Simulation summary

Crystal & Space group & System & Theory & Remark & Result & experiment \\
\hline
orthorhombic HgO & - & (001)-plane biaxial strain: -2% & HSE06+D3 & - & lattice parameter a 6.515 angstrom; lattice constant b 5.602 angstrom; unit cell dimension c 3.698 angstrom; mass density 10.66 g/cm3; mean distance to the closest neighbouring atom 2.029 angstrom; shortest Hg–X distance (X in the first shell) 2.029 angstrom & HgO (Pnma): a = 6.612, b = 5.52, c = 3.521 Å (on the paper's own axes); unstrained HgO (montroydite, Pnma): density 11.23 g/cm³ (298 K) \\
rock-salt PbSe & - & uniaxial strain ∥ [111]: -2.4% & rSCAN & - & V/N 29 Å3/atom & unstrained PbSe (Fm-3m): volume 28.67 Å³/atom (298 K, diffraction) \\
tetragonal MnCo4 & I4/m, #87 & - & DFT (r2SCAN) & - & electronic density of states near the Fermi level (within about 0.4 eV) 0.735 states/eV per atom; electron spin polarization in an energy window around EF -59.72 %; max. atomic spin moment ms 3.494 μ_B & - \\
monoclinic Ca6S5 & C2/m, #12 & - & DFT (PBEsol) & doubtful: the gap is so narrow that the bands may be crossed or inverted & calculated direct gap Eg,dir 0.168 eV & - \\
orthorhombic Ti3Mo & Immm, #71 & - & r2SCAN+SOC & - & calculated energy gap 0.0 eV & - \\
tetragonal SrGe2 & I4_1/amd, #141 & - & DFT (PBEsol) & - & ρλ figure of merit for c-axis transport 32.05 10⁻¹⁶ Ω m² & - \\
tetragonal ordered HgS0.25Se0.5Te0.25 & P-4m2, #115 & using the Cd4SSe2Te cell parameters & DFT (r2SCAN) & - & mean distance to the closest neighbouring atom 2.648 angstrom; average of the 4 shortest interatomic distances from the Hg site 2.676 angstrom & - \\
monoclinic Li2Ba2ZrS5 & C2/m, #12 & biaxially strained by +1% in the (001) plane, cell otherwise fixed & DSH & - & calculated energy gap 2.6 eV & - \\
tetragonal Zr2PdSb3 & P-4m2, #115 & - & DFT (r2SCAN) & - & ρλ figure of merit for c-axis transport 77.13 10⁻¹⁶ Ω m² & - \\
tetragonal PtAg5 & P4/mmm, #123 & - & DFT (r2SCAN) & - & mass density 12.07 g/cm3; mean distance to the closest neighbouring atom 2.852 angstrom; lattice parameter a 2.863 angstrom; unit cell dimension c 12.32 angstrom; closest interatomic contact involving platinum 2.841 angstrom & - \\
hexagonal WN2 & P-6m2, #187 & biaxially strained by +2.4% in the (10-10) plane, cell otherwise fixed & WC & - & strain energy 31.97 meV atom⁻¹; mean in-plane normal stress in the tension-positive convention 21.42 GPa & - \\
trigonal RbIrTe2 & P-3m1, #164 & - & hybrid DFT (HSE06) & - & calculated direct gap Eg,dir 1.916 eV; harmonic average of the effective mass of holes over crystal directions 0.697 mₑ & - \\
rhombohedral ZrTi2Se6 & R-3, #148 & (0001)-plane biaxial strain: +3% & rVV10 & - & V/N 25 Å3/atom & - \\
AuInSSe & I212121 & - & hybrid DFT (HSE06) & doubtful: this method may have relaxed the cell to another structure than the given one & formation energy from the elements -0.4 eV per atom & - \\
Al2B4As3Sb3 & P3m1 & - & r2SCAN+SOC & - & calculated direct gap Eg,dir 0.451 eV & - \\
monoclinic Ag3TaS2Te2 & C2, #5 & - & PET-OMat-S (machine-learned potential) & - & modulus of rigidity (Hill average) 9.84 GPa; Hill Young's modulus EH 27.38 GPa; Poisson's ratio (Hill) 0.391; longitudinal wave speed cL in a polycrystal 3.002 km s⁻¹; transverse elastic wave velocity in the polycrystal 1.271 km s⁻¹; Debye temperature from elastic constants 140.8 K & - \\